- Ga3AlP3As [Amm2, orthorhombic], -1.2% uniaxial strain along [100]: GGA-PBE theoretical lowest direct band-gap energy E_dir 1.219 eV
- MnFe2PtGe2 [P3m1]: GGA-PBEsol theoretical E_gap 0.00 eV
- rutile GeO2 [P4_2/mnm, tetragonal], at 16 GPa: LDA lattice parameter a 4.286 Å, lattice constant c 2.841 Å, theoretical density 6.659 g cm⁻³, average distance from each atom to its closest neighbor 1.844 Å, distance from oxygen to the closest atom in its first coordination shell 1.844 Å, distance from oxygen to the furthest atom in its first coordination sphere 1.851 Å; vs measured: GeO2 (rutile, P42/mnm) at ambient pressure: a = 4.39, c = 2.86 Å; GeO2 (tetragonal, P42/mnm) at ambient pressure: density 6.239 g/cm³ (298 K)
- Zn2GaAl3O8 [Cm]: LDA lattice parameter a 16.95 Å, b-axis length 3.066 Å, lattice constant c 5.310 Å, theoretical density 4.954 g cm⁻³, average distance from each atom to its closest neighbor 1.887 Å, lattice angle β of the conventional cell 96.00 degrees
- Pt4GeSi3 [Pmc2_1, orthorhombic], -1% uniaxial strain along [010]: r²SCAN V/N 15.4 A^3/atom
- MgZn2O3 [I-4m2, tetragonal], -1.2% biaxial strain in the (001) plane: rigid-ion Morse (force field) lowest optical phonon frequency at Γ (imaginary shown as negative) 134.2 cm^-1
- tetragonal WSi2, -1.5% uniaxial strain along [100]: GGA-PBE lattice constant c 7.885 Å, theoretical density 9.804 g cm⁻³, average distance from each atom to its closest neighbor 2.615 Å, distance from silicon to the closest atom in its first coordination shell 2.613 Å, distance from silicon to the furthest atom in its first coordination sphere 2.636 Å, strain averaged over the two transverse directions 0.293 %; vs measured: unstrained WSi2 (C11b, I4/mmm): density 9.87 g/cm³; unstrained WSi2 (MoSi2 type, I4/mmm): a = 3.218, c = 7.896 Å
- PdNi3 [P4/mmm, tetragonal]: GGA-PBE magnetization M 0.57 μB/atom; vs measured: Ni0.75Pd0.25 (alloy, Fm-3m): saturation moment per atom 0.59 μB
- Cd8SSe4Te3 [P3m1], -0.5% biaxial strain in the (0001) plane: GGA-PBE V/N 31.5 A^3/atom
- ZnIn2Se4 [I-4, tetragonal], +2.25% biaxial strain in the (001) plane: r²SCAN lattice parameter a 5.878 Å, lattice constant c 11.36 Å, theoretical density 5.169 g cm⁻³, average distance from each atom to its closest neighbor 2.523 Å, distance from zinc to the closest atom in its first coordination shell 2.486 Å, distance from zinc to the furthest atom in its first coordination sphere 2.486 Å; vs measured: unstrained ZnIn2Se4 (defect chalcopyrite, I-4): a = 5.711, c = 11.42 Å (298 K), density 5.44 g/cm³
- rutile HfO2, +1.2% biaxial strain in the (001) plane: MACE-MPA-0 (machine-learned potential) V/N 12.9 A^3/atom; vs measured: unstrained HfO2 (P21/c): volume 11.53 Å³/atom (diffraction)
- MgCaO2 [R-3m, rhombohedral], -2% biaxial strain in the (11-20) plane: rigid-ion Morse (force field) ΔE vs. the undeformed cell 6.931 meV atom⁻¹, average in-plane stress (σxx + σyy)/2 (tensile > 0) -4.907 GPa
- BaAg2ZrTe4 [Cmm2], at 1 GPa: MACE-MPA-0 (machine-learned potential) V/N 34.2 A^3/atom
- orthorhombic tridymite (SiO2) [C222_1, orthorhombic], +2.4% biaxial strain in the (001) plane: Tersoff (force field) V/N 16.2 A^3/atom; vs measured: unstrained SiO2 (C2221): volume 15.08 Å³/atom (diffraction)
- Li2AsCl [P-6m2], at 2 GPa: r²SCAN V/N 17.8 A^3/atom
- Mg2SnSiN4 [I-4, tetragonal], -0.8% uniaxial strain along [001]: GGA-PBE (remark: without LO-TO splitting) top zone-centre optical mode 751 cm^-1
- SnSi5C6 [P3m1]: MACE-MPA-0 (machine-learned potential) ΔEf -0.02 eV atom⁻¹
- Ti2N2O [Cmc21]: GGA-PBEsol V/N 16.3 A^3/atom
- ZnGaAlSe4 [I-4, tetragonal], at 0.5 GPa: r²SCAN (remark: without LO-TO splitting) top zone-centre optical mode 371 cm^-1
- Ba2SrTi3O9 [P3m1, trigonal], -1.5% biaxial strain in the (001) plane: GGA-PBE (remark: doubtful: the cells may differ in a second way, such as a distortion that only some of them made, so their differences needn't come from the stated change) ΔE vs. the undeformed cell 5.099 meV atom⁻¹, average in-plane stress (σxx + σyy)/2 (tensile > 0) -4.245 GPa
- In2Ga3As5 [R3m, rhombohedral], +2% biaxial strain in the (0001) plane: GGA-PBEsol strain perpendicular to the (0001) plane -1.050 %
- anti-CdI2-type Ta2C: GGA-PBEsol lattice parameter a 3.098 Å, lattice constant c 4.924 Å, theoretical density 15.17 g cm⁻³, average distance from each atom to its closest neighbor 2.180 Å, distance from carbon to the closest atom in its first coordination shell 2.180 Å, distance from carbon to the furthest atom in its first coordination sphere 2.180 Å; vs measured: a = 3.1, c = 4.93 Å (hexagonal), density 15.1 g/cm³ (298 K)
- Al5GaN6 [P3m1, trigonal]: HSE theoretical lowest direct band-gap energy E_dir 4.793 eV
- R8 Ge [R-3]: GGA-PBE isotropic aggregate VP 4.402 km s⁻¹, polycrystalline transverse sound velocity 2.658 km s⁻¹, Debye temperature (elastic) 314.0 K; vs measured: Ge (Fd-3m): longitudinal speed of sound 5.41 km/s, transverse speed of sound 3.18 km/s (298 K, quasi-isotropic); Ge (diamond, Fd-3m): Debye temperature 370 K (0 K)